DFT results

Experimentally, HgCl2 (Pnma) has a volume of 27.37 Å³/atom (diffraction). We ran HSE06+D3 on HgCl<sub>2</sub> (P6<sub>3</sub>/mmc) and found that its mean atomic volume is 36 Å³/atom.
When Zn<sub>3</sub>HfNbN<sub>5</sub> (P2<sub>1</sub>) is calculated with r²SCAN, the mean atomic volume is 13 Å³/atom.